Simulation summary

Task: estimate the r²SCAN+rVV10 result for La2O2Te (I4/mmm).
Answer: mean electron mass 1.59 m_e

Task: estimate the r2SCAN result for rhombohedral ScB (R3̄m, no. 166).
Answer: lowest plasma frequency of any direction 3.72 eV, highest plasma frequency of any direction 4.14 eV, root-mean-square Fermi velocity 4.02 10⁵ m/s, resistivity times mean free path 12.8 10⁻¹⁶ Ω m², resistivity times mean free path, along the best axis 11.7 10⁻¹⁶ Ω m² and resistivity times mean free path, along the worst axis 16.0 10⁻¹⁶ Ω m²

Q: What does PBEsol give for orthorhombic LaBC₅ (Amm2, no. 38)?
A: The rise of pressure for each kelvin at fixed volume and 300 K by PBEsol is 2.18 MPa/K.

Q: What does linear response in PBEsol give for tetragonal Pt₇Al (P4/mmm, no. 123)?
A: The electron-phonon coupling λ is 0.49.

As measured, ThS (Fm-3m) has a formation enthalpy of -94.5 kcal/mol, or -2.05 eV/atom (single crystal, 298 K).
Q: What does r2SCAN give for ThS (P63/mmc)?
A: The energy of formation is -1.99 eV/atom.

Task: estimate the r2SCAN result for orthorhombic TaO(AsO₄) (P2₁2₁2₁, no. 19).
Answer: static permittivity 16.6

Q: What does HSE06 give for orthorhombic PbGe₂S₃ (Ama2, no. 40)?
A: The calculated band gap is 1.17 eV.

Q: What does PBEsol give for orthorhombic CaPtGe (Pnma, no. 62)?
A: The net moment is 0.00 μB/atom.

Q: What does r2SCAN give for Ru2VGa (Fm-3m)?
A: The volume is 13.3 Å³/atom.

Task: estimate the r²SCAN+rVV10 result for Bi2O2S (Pnnm).
Answer: lowest optical vibration at Γ 12 cm⁻¹, highest vibration at Γ, with the longitudinal shift 545 cm⁻¹ and mean frequency of the polar vibrations 58 cm⁻¹

In the lab, SrTiO3 (Pm-3m) shows a volume of 11.91 Å³/atom (diffraction).
Q: What does r2SCAN give for orthorhombic SrTiO₃ (Ima2, no. 46)?
A: The volume is 11.9 Å³/atom.

Task: estimate the r²SCAN+rVV10 result for tetragonal Ti₂CSb₂ (I4/mmm, no. 139).
Answer: calculated band gap 0.00 eV

Q: What does r²SCAN, of the electrons alone, at long wavelengths give for USb2O6 (C2/m)?
A: The birefringence is 0.249 and the refractive index is 2.293.

Q: What does r²SCAN+rVV10 give for orthorhombic Hg₂ZnBr₆ (C222, no. 21)?
A: The volume is 31.6 Å³/atom.

Q: What does r2SCAN give for L12 Mn₃Rh (Pm3̄m, no. 221)?
A: The root-mean-square Fermi velocity is 4.70 10⁵ m/s and the excess of the majority spin's squared plasma frequency over the minority's is -7.1 eV².

Task: estimate the HSE06 result for orthorhombic Li₃AuTe₂ (Ibam, no. 72).
Answer: volume 24.5 Å³/atom